compound & space group & case & functional & calculated bandgap energy [eV] & experiment \\
\hline
La4Zn2Mg & R-3m & on the lattice of La4Zn2Al & SG4 & 0.00 & - \\
BT2 & Pnma, no. 62 & - & HSE06 & 4.46 & BaTi2O5 (C2): band gap 3.4 eV (single crystal, optical absorption edge) \\
Ta$_2$TiSiC$_4$ & P3m1, no. 156 & +1% biaxial strain parallel to (10$\bar{1}$0) & N12 & 0.00 & - \\
V$_2$MoO$_8$ & Cmm2, no. 35 & - & PBEsol & 0.79 & - \\
Pb$_2$SO & Pmma, no. 51 & - & HSE06 & 0.00 & - \\
TaTiNbW$_4$Cr & R$\bar{3}$m, no. 166 & ordering with R$\bar{3}$m symmetry, 0% of pairs unlike & AM05 & 0.00 & - \\
Zn4Hg3Se3Te4 & R3m & +2% biaxial strain in the (0001) plane & SG4 & 0.00 & - \\
Li7TaO6 & R3 & - & LMBJ & 6.33 & - \\
ordered Mg$_{0.25}$Cd$_{0.75}$Se$_{0.75}$Te$_{0.25}$ & Pmm2, no. 25 & -0.5% biaxial strain parallel to (001) & HSE06 & 0.00 & - \\
ZrSiC2 & P3m1 & +1.5% biaxial strain in the (0001) plane, other dimensions held & HSE06@PBE & 1.08 & - \\
TlKIn2O2 & Cm & on the lattice of CsKIn2O2 & LAK & 0.18 & - \\
ordered CdS$_{0.25}$Se$_{0.5}$Te$_{0.25}$ & Amm2, no. 38 & at 4 GPa & GW (G0W0 from r²SCAN) & 1.22 & - \\